DFT results

crystal & space group & method & remark & result & experimental value \\
\hline
CsSiTe$_{3}$ & Cc, no. 9 & r2SCAN+rVV10 & - & density 4.74 g/cm³; energy above competing phases -19 meV/atom; cohesive energy 3.20 eV/atom & CsSiTe3 (monoclinic): density = 4.74 g/cm³ (calculated from X-ray cell) \\
NiLaCaH$_{5}$ & I4mm, no. 107 & DFT-r2SCAN & - & energy above competing phases 41 meV/atom; states at Fermi level 0.11 per eV per atom & - \\
AuCsSe & Cmcm, no. 63 & r2SCAN+rVV10 & without LO-TO splitting & highest zone-center phonon 233 cm⁻¹ & - \\
Ni$_{2}$F$_{5}$ & Cmmm, no. 65 & r2SCAN+U & - & volume 12.8 Å³ per atom & - \\
NaNH2 & C2/c & DFT-r2SCAN & - & magnetic moment 0.00 μB per atom & - \\
RbCsCl$_{2}$F$_{2}$ & I4mm, no. 107 & r2SCAN+rVV10 & - & calculated band gap 3.44 eV & - \\
MgNaP & P4/nmm, no. 129 & DFT-r2SCAN & - & static dielectric constant 16.0 & - \\
BaNa$_{4}$Te$_{2}$ & R3m, no. 160 & r2SCAN+rVV10 & - & width of the clear window above the lowest plasmon 1.34 eV; width of the hyperbolic range of photon energy 1.08 eV; chroma C* 19; lightness L* 52; redness a* -1; yellowness b* 19 & - \\
CsTl(IO3)2 & R3m & DFT-r2SCAN & - & magnetic moment 0.00 μB per atom & - \\
demicheleite-(I) (bismuth sulfoiodide) & - & r2SCAN+D4 & - & volume 31.4 Å³ per atom & volume = 29.62 Å³/atom (diffraction) \\
Sn$_{4}$Hg$_{6}$K$_{3}$F$_{23}$ & C2/m, no. 12 & DFT-r2SCAN & - & density 5.71 g/cm³; energy above competing phases 21 meV/atom; cohesive energy 3.43 eV/atom & - \\
BaHg2Bi & Fm-3m & r2SCAN+rVV10, for the best-conducting or the mean polarisation & above a zero of ε1 at 1.02 eV that is too damped to count & energy of the lowest plasmon for the best-conducting or the mean polarisation 7.11 eV & - \\